Calculations on TaWCN [P-6, No. 174] with vdW-DF-cx (remark: doubtful: it includes the strain energy of another functional's geometry) yield a ΔHf of -0.54 eV atom⁻¹.
With GGA-PBEsol, we obtain for FeCoB2 [Pmc21, No. 26] (-3.6% (001) biaxial strain) a cell length a of 2.897 Å, a lattice parameter b of 3.769 Å, a c of 5.423 Å, a ρ_calc of 7.651 g/cm³, an average distance from each atom to its closest neighbor of 1.899 Å and a shortest Fe–neighbor distance in the first coordination shell of 2.017 Å.
With MACE-MPA-0 (machine-learned potential), we obtain for ZrWO5 [I4mm, No. 107] (20 GPa) an average volume per atom of 14.5 Å³ per atom.
Calculations on Hf3Zr2N5 [C2/m] with r²SCAN yield a ΔHf of -2.00 eV atom⁻¹.
With GGA-PBEsol, we obtain for VPtNi [Pmmm, No. 47] a density of states N(E) averaged over approximately EF ± 0.2 eV of 0.799 states/eV per atom, a modulus of rigidity (Hill average) of 115.7 GPa and a modulus of elasticity (Hill average) of 302.1 GPa.
With r²SCAN, we obtain for pyrite cobalt disulfide a density of states N(E) averaged over approximately EF ± 0.4 eV of 0.335 states/eV per atom, a DOS spin polarization near EF of 89.53 % and a maximum atom-resolved spin moment of 0.937 μ_B. In experiments on it, the ordered moment is 0.9 μB (pyrite type, for Co, neutron diffraction and NMR).
Calculations on face-centered cubic cobalt with r²SCAN yield an elastic stiffness coefficient c12 of 169.9 GPa, an elastic stiffness coefficient c44 of 160.2 GPa, a maximum atom-resolved spin moment of 1.910 μ_B, a VRH Poisson's ratio of 0.284, a longitudinal acoustic velocity (polycrystalline average) of 6.193 km s⁻¹ and a polycrystalline transverse sound velocity of 3.402 km s⁻¹. Measurements on Co (Fm-3m) find a C12 of 160 GPa (298 K), a C44 of 92 GPa (298 K) and a Poisson's ratio of 0.337 (β (fcc), 298 K). Measurements on Co (P63/mmc) find a longitudinal speed of sound of 5.73 km/s (polycrystal) and a transverse speed of sound of 3.04 km/s (polycrystal). Measurements on Co (cubic close-packed (fcc), nanocrystalline, Fm-3m) find an ordered moment of 1.8 μB (film, 21.6 nm, for Co, 300 K, SQUID magnetometry).
Calculations on aluminum nitride (AlN) (under +2.25% shear between [0001] and [1-100]) with GGA-PBEsol (remark: without LO-TO splitting) yield a highest optical phonon frequency at Γ of 715 cm^-1. As measured, AlN (F-43m) has a highest zone-centre phonon of 646 cm⁻¹ (film, infrared spectroscopic ellipsometry).
With GGA-PBE, we obtain for rubidium hydroxide (RbOH) [Cmcm, No. 63] (+2% (001) biaxial strain) (remark: doubtful) a lowest Γ-point phonon frequency excluding acoustic modes (imaginary reported as negative) of -88.81 cm^-1.
With r²SCAN, we obtain for Na2SrSiS4 [P-421m, No. 113] a ΔHf of -1.41 eV atom⁻¹.
With GGA-PBEsol, we obtain for Sc2CdSe4 [Fd-3m] a calculated E_gap of 0.33 eV.
Calculations on ReSSe [R3m, No. 160] with optB88-vdW yield a density of states N(E) averaged over approximately EF ± 0.2 eV of 0.961 states/eV per atom, a mean carrier speed at the Fermi energy of 2.442 10⁵ m/s, a modulus of rigidity (Hill average) of 17.13 GPa, a modulus of elasticity (Hill average) of 45.54 GPa, an elastic stiffness coefficient c11 of 89.32 GPa and an elastic stiffness coefficient c12 of 13.88 GPa.
Calculations on In4PAs3 [Amm2, No. 38] with GGA-PBEsol yield a lowest Γ-point phonon frequency excluding acoustic modes (imaginary reported as negative) of 42.15 cm^-1.
Calculations on CoNi3B2 [Fmm2] with GGA-PBE yield a cell length a of 4.236 Å, a lattice parameter b of 7.038 Å, a c of 7.043 Å, a ρ_calc of 8.119 g/cm³, an average distance from each atom to its closest neighbor of 2.124 Å and a shortest B–neighbor distance in the first coordination shell of 2.118 Å.
With GGA-PBE, we obtain for Na2MnCl4 [Pbam, No. 55] (ferromagnetic configuration) an average volume per atom of 23.1 Å³ per atom. Experiment gives Na2MnCl4 (Pbam) a volume of 22.66 Å³/atom (diffraction).
Calculations on PtGe [F-43m] (on the lattice of SnGe) with revPBE (remark: without LO-TO splitting) yield a highest optical phonon frequency at Γ of 106 cm^-1.
With GGA-PBEsol, we obtain for HfTi4S3Se7 [P3m1, No. 156] (+2.4% (0001) biaxial strain) a density of states N(E) averaged over approximately EF ± 0.4 eV of 0.266 states/eV per atom.
Calculations on Pt2Si [I4/mmm] (+3.6% uniaxial strain along [100], other dimensions held) with CHGNet 0.3.0 (machine-learned potential) (remark: without LO-TO splitting) yield a highest optical phonon frequency at Γ of 208 cm^-1.
Calculations on Zn5S3SeTe [R3m, No. 160] with DFT-LDA (remark: doubtful: the gap is so narrow that the bands may be inverted) yield an electron effective mass m* of 0.11 mₑ.
With GGA-PBEsol, we obtain for NbZrO4 [Pmn21, No. 31] a density of states N(E) averaged over approximately EF ± 0.4 eV of 0.391 states/eV per atom.
Calculations on TaWMo3P5 [P3m1, No. 156] with GGA-PBEsol yield a cell length a of 3.218 Å, a c of 16.04 Å, a ρ_calc of 9.319 g/cm³ and an average distance from each atom to its closest neighbor of 2.448 Å.
With GGA-PBE, we obtain for zinc-blende SiGe [F-43m] a cell length a of 5.612 Å, a ρ_calc of 3.785 g/cm³ and an average distance from each atom to its closest neighbor of 2.430 Å.
With GGA-PBEsol, we obtain for CdHgZnS3 [P3m1] a cell length a of 4.016 Å, a c of 9.925 Å, a ρ_calc of 5.686 g/cm³, an average distance from each atom to its closest neighbor of 2.425 Å, a shortest Cd–neighbor distance in the first coordination shell of 2.502 Å and a maximum distance from Cd to its first-shell neighbors of 2.522 Å.
Calculations on an isolated sheet of molybdenum ditelluride (MoTe2) (biaxially strained in plane by +2.4%) with PET-OMat-S (machine-learned potential) yield an E(ε) − E(0) of 13.06 meV atom⁻¹ and a mean in-plane 2D stress (positive = tensile) of 2.273 N/m.
With MACE-MPA-0 (machine-learned potential), we obtain for Mg3Y2P4 [P-43m, No. 215] an average volume per atom of 26.4 Å³ per atom.
Calculations on an isolated sheet of copper(II) telluride (CuTe) (biaxially strained in plane by +1.5%) with GGA-PBEsol (remark: without LO-TO splitting) yield a highest optical phonon frequency at Γ of 207 cm^-1.
Calculations on titanium monocarbide (TiC) [Fm-3m, No. 225] (using the VC cell parameters) with r²SCAN yield a VRH Poisson's ratio of 0.248, a longitudinal acoustic velocity (polycrystalline average) of 11.76 km s⁻¹, a polycrystalline transverse sound velocity of 6.806 km s⁻¹ and an elastic Debye temperature θD of 1084 K. Measurements on unstrained TiC (Fm-3m) find a Poisson's ratio of 0.191, a longitudinal speed of sound of 10.09 km/s (ceramic, 96% dense, pulse-echo ultrasonic), a transverse speed of sound of 6.1 km/s (ceramic, 96% dense, pulse-echo ultrasonic) and a Debye temperature of 845 K (calorimetric, per gram-atom basis, average or preferred value, low-temperature heat capacity).
With DFT-LDA, we obtain for Na2Sn2O3 [R-3m, No. 166] a calculated E_gap of 1.27 eV.
With GGA-PBEsol, we obtain for Pt2Ti2GeSi3 [Pm, No. 6] a ρ_calc of 8.804 g/cm³, an average distance from each atom to its closest neighbor of 2.497 Å, a cell length a of 6.033 Å, a lattice parameter b of 3.039 Å, a c of 6.613 Å and a conventional unit cell angle β of 90.36 degrees.
With GGA-PBEsol, we obtain for Hf3ZrO8 [P1, No. 1] (+1.5% (001) biaxial strain) an average of the two in-plane principal stresses (tension taken as positive) of 6.575 GPa.
With PBE+U, we obtain for PbVBO4 [Cmce, No. 64] an average volume per atom of 12.2 Å³ per atom.
With DFT-LDA, we obtain for an isolated sheet of gallium(II) sulfide (GaS) a lowest Γ-point phonon frequency excluding acoustic modes (imaginary reported as negative) of 68.64 cm^-1.